Computed values

| Formula | Space group | System | Method | Remark | Result | measured |
|---|---|---|---|---|---|---|
| Ta$_{2}$O$_{5}$ (tantalum pentoxide) | Cmmm | - | revTPSS | - | calculated widest DOS gap near the Fermi level E$_{F}$ 2.183 eV; calculated HOMO-LUMO gap 2.183 eV | Ta2O5 (phase not stated): band gap = 4.0 eV |
| wurtzite BAs | P63mc | - | SCAN | - | calculated widest DOS gap near the Fermi level E$_{F}$ 1.374 eV; calculated HOMO-LUMO gap 1.374 eV | BAs (F-43m): band gap = 1.8 eV (approximate value) |
| MnCr$_{2}$S$_{4}$ (manganese thiochromite) | Fd-3m | neutral S self-interstitial ($\mathrm{S_{i}}$), 28-atom simulation cell | SCAN | - | calculated widest DOS gap near the Fermi level E$_{F}$ 0.596 eV; calculated HOMO-LUMO gap 0.596 eV | - |
| S$_{4}$SnZr | - | Ga on the Sn site ($\mathrm{Ga_{Sn}}$) in a sheet, 25% Ga substitution | DFT (PBEsol) | - | calculated widest DOS gap near the Fermi level E$_{F}$ 0.491 eV; calculated HOMO-LUMO gap 0.000 eV | - |
| Ge$_{3}$N$_{8}$Si$_{3}$ | P-6 | - | SCAN | - | calculated widest DOS gap near the Fermi level E$_{F}$ 3.762 eV; calculated HOMO-LUMO gap 3.762 eV | - |
| Pb$_{2}$ZrTiO$_{6}$ (PZT 50/50) | P4mm | Al on the Pb site ($\mathrm{Al_{Pb}}$), 1 out of 6 | hybrid DFT (HSE06) | doubtful: the step to a band edge, which was taken from another method's bands, may not hold here | calculated widest DOS gap near the Fermi level E$_{F}$ 3.092 eV; calculated HOMO-LUMO gap 0.403 eV | - |
| Se$_{4}$Y$_{2}$Zn spinel | - | Zr on the Y site ($\mathrm{Zr_{Y}}$), 12.5% Zr substitution | PBEsol0 | - | calculated widest DOS gap near the Fermi level E$_{F}$ 0.747 eV; calculated HOMO-LUMO gap 0.000 eV | - |
| Cd$_{3}$Hg$_{2}$S$_{4}$Se | Cm | neutral Se on the S site ($\mathrm{Se_{S}}$) (site 3 of 4), 30-atom simulation cell | r2SCAN+D4 | - | calculated widest DOS gap near the Fermi level E$_{F}$ 0.379 eV; calculated HOMO-LUMO gap 0.379 eV | - |
| AlGaMgO$_{4}$ | R3m | - | hybrid DFT (HSE06) | - | calculated widest DOS gap near the Fermi level E$_{F}$ 4.437 eV; calculated HOMO-LUMO gap 4.437 eV | - |
| InN$_{8}$Sc$_{4}$Y$_{3}$ | Pm | - | DFT (r2SCAN) | - | calculated widest DOS gap near the Fermi level E$_{F}$ 0.887 eV; calculated HOMO-LUMO gap 0.887 eV | - |
| HfO$_{8}$Zr$_{3}$ | Amm2 | - | HSE06@PBE | - | calculated widest DOS gap near the Fermi level E$_{F}$ 6.150 eV; calculated HOMO-LUMO gap 6.150 eV | - |
| In2GaAlN4 | Pm | Pb substituting for Ga, 1 in 4 | DFT (LDA) | - | calculated widest DOS gap near the Fermi level E$_{F}$ 0.599 eV; calculated HOMO-LUMO gap 0.000 eV | - |
| C$_{5}$Ge$_{2}$Si$_{3}$ | R3m | - | DFT (r2SCAN) | - | calculated widest DOS gap near the Fermi level E$_{F}$ 0.420 eV; calculated HOMO-LUMO gap 0.420 eV | - |
| Si2GeO6 | C2 | neutral Si vacancy, 36-atom cell | hybrid DFT (HSE06) | doubtful | calculated widest DOS gap near the Fermi level E$_{F}$ 2.753 eV | - |
| MoSe$_{2}$Te$_{2}$W | P3m1 | - | hybrid DFT (HSE06) | - | calculated widest DOS gap near the Fermi level E$_{F}$ 0.972 eV; calculated HOMO-LUMO gap 0.972 eV | - |
| Mg$_{5}$O$_{6}$Zn | C2/m | N on the O site ($\mathrm{N_{O}}$) (next to 4 Mg and 2 Zn), 1 out of 12 | DFT (r2SCAN) | - | calculated widest DOS gap near the Fermi level E$_{F}$ 3.084 eV; calculated HOMO-LUMO gap 0.000 eV | - |
| Li3PS4 | Fmm2 | Si substituting for P, under -0.75% of biaxial strain in the (110) plane (on the ordered crystal's own axes), 1 in 4 | hybrid DFT (HSE06) | - | calculated widest DOS gap near the Fermi level E$_{F}$ 3.846 eV; calculated HOMO-LUMO gap 0.000 eV | - |
| ilmenite-type zinc metagermanate | - | - | HSE06@PBE | - | calculated widest DOS gap near the Fermi level E$_{F}$ 3.871 eV; calculated HOMO-LUMO gap 3.871 eV | - |
| SiC (silicon carbide) | I-4m2 | biaxially strained by +1% in the (001) plane | hybrid DFT (HSE06) | - | calculated widest DOS gap near the Fermi level E$_{F}$ 2.102 eV; calculated HOMO-LUMO gap 2.102 eV | unstrained SiC (4H, P63mc): band gap = 3.27 eV |
| As$_{4}$Ga$_{5}$Sb | Cm | P on the As site ($\mathrm{P_{As}}$) (site 3 of 4), 1 out of 12 | HSEsol | - | calculated widest DOS gap near the Fermi level E$_{F}$ 1.020 eV; calculated HOMO-LUMO gap 1.020 eV | - |
| GeO$_{8}$Sn$_{3}$ | P2/m | - | WC | - | calculated widest DOS gap near the Fermi level E$_{F}$ 0.618 eV; calculated HOMO-LUMO gap 0.618 eV | - |
| ClLiO$_{6}$Pd | P312 | - | PBE0@PBE | - | calculated widest DOS gap near the Fermi level E$_{F}$ 3.732 eV; calculated HOMO-LUMO gap 3.732 eV | - |
| AlGa$_{4}$N$_{6}$Y | P3m1 | - | DFT (PBE) | - | calculated widest DOS gap near the Fermi level E$_{F}$ 1.765 eV; calculated HOMO-LUMO gap 1.765 eV | - |
| InGaZnO$_{4}$ (IGZO) | R3m | neutral O vacancy ($\mathrm{V_{O}}$) (next to 3 Ga), 28-atom simulation cell | PBE+D3 | - | calculated widest DOS gap near the Fermi level E$_{F}$ 1.502 eV; calculated HOMO-LUMO gap 1.502 eV | undoped InGaZnO4 (R-3m): band gap = 3.27 eV (powder, optical gap) |
| SiO$_{2}$ (silica) | P-1 | - | DFT (LDA) | - | calculated widest DOS gap near the Fermi level E$_{F}$ 5.593 eV; calculated HOMO-LUMO gap 5.593 eV | SiO2 (quartz, P3121): band gap = 9.0 eV (approximate) |
| HfS$_{3}$ (hafnium trisulfide) | P2$_{1}$/m | Ta on the Hf site ($\mathrm{Ta_{Hf}}$), (001)-oriented, in-plane biaxial strain of +1.5%, 1 of 8 sites doped | PBE+D3(BJ) | doubtful: the moment doesn't fit the electron count, so bands are partly filled on this k-mesh | calculated widest DOS gap near the Fermi level E$_{F}$ 0.921 eV; calculated HOMO-LUMO gap 0.000 eV | undoped HfS3 (P21/m): band gap = 1.95 eV |
| MgCr$_{2}$O$_{4}$ (magnesium chromite) | I4$_{1}$/amd | neutral Cr vacancy ($\mathrm{V_{Cr}}$), 28-atom simulation cell | DFT (PBEsol) | - | calculated widest DOS gap near the Fermi level E$_{F}$ 0.878 eV; calculated HOMO-LUMO gap 0.000 eV | MgCr2O4 (Fd-3m): band gap = 3.47 eV (nanostructure, UV-vis absorbance) |
| hexagonal zinc selenide | - | biaxially strained by +2% in the (0001) plane | DFT (LDA) | - | calculated widest DOS gap near the Fermi level E$_{F}$ 0.890 eV; calculated HOMO-LUMO gap 0.890 eV | unstrained ZnSe (wurtzite, P63mc): band gap = 2.8 eV |
| InS (indium monosulfide) | C2/m | neutral S on the In site ($\mathrm{S_{In}}$), +1% biaxial strain in the (001) plane, 36-atom supercell | r2SCAN+rVV10 | - | calculated widest DOS gap near the Fermi level E$_{F}$ 0.747 eV; calculated HOMO-LUMO gap 0.000 eV | undoped InS (orthorhombic, Pnnm): band gap = 2.07 eV (4.2 K) |
| Cs$_{2}$FI | P4/mbm | Se on the I site ($\mathrm{Se_{I}}$), 1 out of 8 | DFT (PBEsol) | - | calculated widest DOS gap near the Fermi level E$_{F}$ 2.279 eV; calculated HOMO-LUMO gap 0.638 eV | - |
| MgO$_{2}$Zn | C2/m | neutral Mg vacancy ($\mathrm{V_{Mg}}$), 48-atom simulation cell | HSE06+D3(BJ) | - | calculated widest DOS gap near the Fermi level E$_{F}$ 3.670 eV; calculated HOMO-LUMO gap 0.000 eV; maximum spin magnetic moment on a single atom 0.235 Bohr magnetons | Mg0.5Zn0.5O (alloy): band gap = 4.5 eV (film, metastable solid solution) |
| Zn5Se4Te | R3m | Al substituting for Zn (site 4 of 5), 6.67% Al | RPBE | - | calculated widest DOS gap near the Fermi level E$_{F}$ 0.214 eV; calculated HOMO-LUMO gap 0.000 eV | - |